{"compound": "PtNiFe2", "space_group": "I4/mmm", "method": "r²SCAN", "volume [Å³/atom]": 12.6}
{"compound": "Sr7FeTa4V4O24", "space_group": "P1", "method": "r2SCAN+U", "volume [Å³/atom]": 12.5}
{"compound": "GeSi8C9", "space_group": "I-4m2", "method": "r2SCAN+rVV10", "volume [Å³/atom]": 10.5}
{"compound": "PdSeO4", "space_group": "C2/c", "method": "r2SCAN+rVV10", "volume [Å³/atom]": 14.0}
{"compound": "LiInO2", "space_group": "I41/amd", "method": "r²SCAN", "volume [Å³/atom]": 10.9}
{"compound": "Rh2TmSi", "space_group": "Cmcm", "method": "r²SCAN", "volume [Å³/atom]": 17.2}
{"compound": "ZnSiF6", "space_group": "R-3", "method": "r²SCAN", "volume [Å³/atom]": 11.1}
{"compound": "Zr11N12", "space_group": "P-3m1", "method": "PBEsol", "volume [Å³/atom]": 11.9}
{"compound": "Ga10Zn3GeAs14", "space_group": "C2", "method": "r²SCAN", "volume [Å³/atom]": 22.6}
{"compound": "AlCo2Pr", "space_group": "Pmma", "method": "r²SCAN", "volume [Å³/atom]": 18.3}
{"compound": "Mo4BiBa5O8F21", "space_group": "P1", "method": "r²SCAN", "volume [Å³/atom]": 15.1}
{"compound": "Pt2Ta9C8", "space_group": "R-3m", "method": "r²SCAN", "volume [Å³/atom]": 12.0}
{"compound": "PbTe23S12O84", "space_group": "P1", "method": "r2SCAN+rVV10", "volume [Å³/atom]": 14.2}
{"compound": "AgO", "space_group": "P21/c", "method": "r²SCAN", "volume [Å³/atom]": 13.5, "measured": "volume = 13.25 Å³/atom (diffraction)"}
{"compound": "W2LuCsO8", "space_group": "P-3m1", "method": "r²SCAN", "volume [Å³/atom]": 21.0, "measured": "W2LuCsO8 (P2/c): volume = 14.43 Å³/atom (diffraction)"}
{"compound": "SnIn4S8", "space_group": "R3m", "method": "r2SCAN+rVV10", "volume [Å³/atom]": 23.4}
{"compound": "TcNaO3", "space_group": "Pn-3", "method": "r²SCAN", "volume [Å³/atom]": 12.5}
{"compound": "Zr5AsSe4", "space_group": "I4/mmm", "method": "r2SCAN+rVV10", "volume [Å³/atom]": 20.6}
{"compound": "Ac4Ga2AsN5", "space_group": "C2/c", "method": "r2SCAN+rVV10", "volume [Å³/atom]": 19.4}
{"compound": "GaNaSe2", "space_group": "I4/mcm", "method": "r²SCAN", "volume [Å³/atom]": 23.2}
{"compound": "V18Nb18ZrScC38", "space_group": "R-3", "method": "r²SCAN", "volume [Å³/atom]": 10.2}
{"compound": "Cd5Hg5Te2S8", "space_group": "P21", "method": "r2SCAN+rVV10", "volume [Å³/atom]": 26.9}
{"compound": "(NO2)8(PBrF5)(PF6)7", "space_group": "Cmm2", "method": "HSE06+D3", "volume [Å³/atom]": 13.1}
{"compound": "GeNb2Mo2S8", "space_group": "Cmce", "method": "r²SCAN", "volume [Å³/atom]": 19.5}
{"compound": "beta-BiCsS2", "method": "r²SCAN", "volume [Å³/atom]": 34.6}
{"compound": "Zr5CTe3", "space_group": "Pnma", "method": "PBEsol", "volume [Å³/atom]": 26.1}
{"compound": "In2Cu6Sc2Ba3O5", "space_group": "Pmm2", "method": "PBEsol", "volume [Å³/atom]": 16.9}
{"compound": "Mg3Ni2", "space_group": "P21/m", "method": "r²SCAN", "volume [Å³/atom]": 16.1}
{"compound": "AuBiO2", "space_group": "Immm", "method": "r2SCANh", "volume [Å³/atom]": 17.8}
{"compound": "NiRaC2", "space_group": "I-4m2", "system": "treated as non-magnetic", "method": "r2SCAN+rVV10", "volume [Å³/atom]": 21.9}
{"compound": "Cd2PI", "space_group": "I-42d", "method": "r²SCAN", "volume [Å³/atom]": 32.2}
{"compound": "TcTa7TiCu7N16", "space_group": "C2/m", "method": "r²SCAN", "volume [Å³/atom]": 12.4}